When PuSe in Pm-3m is calculated with r2SCAN, the volume is 23.5 Å³/atom. Experimentally, PuSe (Fm-3m) has a volume of 24.05 Å³/atom (diffraction).
We ran PET-OMat-S (machine-learned potential) on BeCu₂SiTeSe₃ in P1, No. 1 (P1 configuration, 67% heteroatomic pairs) and found that its volume is 21.4 Å³/atom.
When Mg6SiGe3 in Cm is calculated with SevenNet-l3i5 (machine-learned potential), the volume is 20.0 Å³/atom.
We ran PBEsol on LiAuBi₂Se₄ in P2/m, No. 10 and found that its volume is 23.5 Å³/atom.
When Ta2NbWCo8 in P-4m2 is calculated with PBEsol, the volume is 12.1 Å³/atom.
We ran r2SCAN on Sr₂SbTaO₆ in R3̄, No. 148 (pressurized to 6 GPa) and found that its volume is 13.8 Å³/atom.
We ran r²SCAN+D3(BJ)-ATM on WReS₂Te₂ in Cm, No. 8 (pressurized to 6 GPa) and found that its volume is 19.7 Å³/atom.
When C₃H₇NO₂ in P1̄, No. 2 is calculated with HSE06+D3, the volume is 9.0 Å³/atom. As measured, C3H7NO2 (P-1) has a volume of 9.91 Å³/atom (diffraction).
When CrPd₂O₆ in C2/m, No. 12 (spins antiparallel between neighbouring (001) planes) is calculated with r²SCAN+rVV10, the volume is 11.1 Å³/atom.
When stannite-type Cu₂CdSiTe₄ ((100) biaxial strain, ε = -4.5%) is calculated with LDA, the volume is 26.1 Å³/atom.
When FePd₇ in Fm3̄m, No. 225 ((110) biaxial strain, ε = +0.75%) is calculated with MEAM (force field), the volume is 14.6 Å³/atom.
When TlNbF₈ in Amm2, No. 38 is calculated with PBEsol, the volume is 13.7 Å³/atom.
When Ba₃RhC₃N₃ in P6₃/m, No. 176 ([112̄0] axis strained uniaxially by +1.6%) is calculated with r2SCAN, the volume is 21.7 Å³/atom.
We ran PBEsol on y-yttrium disilicate ((010) biaxial strain, ε = -1%) and found that its volume is 12.6 Å³/atom. When unstrained Y2Si2O7 (P21/m) is measured, the volume is 12.79 Å³/atom (diffraction).
When TiFe₂In in P4/mmm, No. 123 (udud magnetic order) is calculated with PBEsol, the volume is 13.5 Å³/atom.
We ran PBEsol on BaRu₂Ga₅ in Immm, No. 71 ((001) biaxial strain, ε = -0.5%) and found that its volume is 19.1 Å³/atom.
We ran PBEsol on Sc₄ZrFe₅ in P4/mmm, No. 123 (pressurized to 2 GPa) and found that its volume is 14.5 Å³/atom.
When ilmenite-type nickel titanate ([0001] axis strained uniaxially by +2%) is calculated with rigid-ion Morse (force field), the volume is 10.5 Å³/atom. Experiment gives unstrained NiTiO3 (R-3) a volume of 10.11 Å³/atom (diffraction).
We ran HSE06 on CsRbNiI₅ in Imm2, No. 44 and found that its volume is 46.0 Å³/atom.
When MgAs₄O₈ in P1̄, No. 2 is calculated with HSE06 (remark: doubtful: a label or description may not fit the structure that was computed), the volume is 15.4 Å³/atom.
When Ag₂PdO₂ in Immm, No. 71 ((010) biaxial strain, ε = +2%) is calculated with r²SCAN+rVV10, the volume is 13.7 Å³/atom. When unstrained Ag2PdO2 (Immm) is measured, the volume is 13.56 Å³/atom (diffraction).
We ran HSE06+D3 on C₄H₅BrAtN₃ in P1̄, No. 2 and found that its volume is 14.7 Å³/atom.
We ran r2SCAN on Nb₄W₂CoAg in R3̄m, No. 166 and found that its volume is 16.6 Å³/atom.
We ran PET-OMat-S (machine-learned potential) on VPdAu in Pmmm, No. 47 ([001] axis strained uniaxially by +1%) and found that its volume is 15.3 Å³/atom.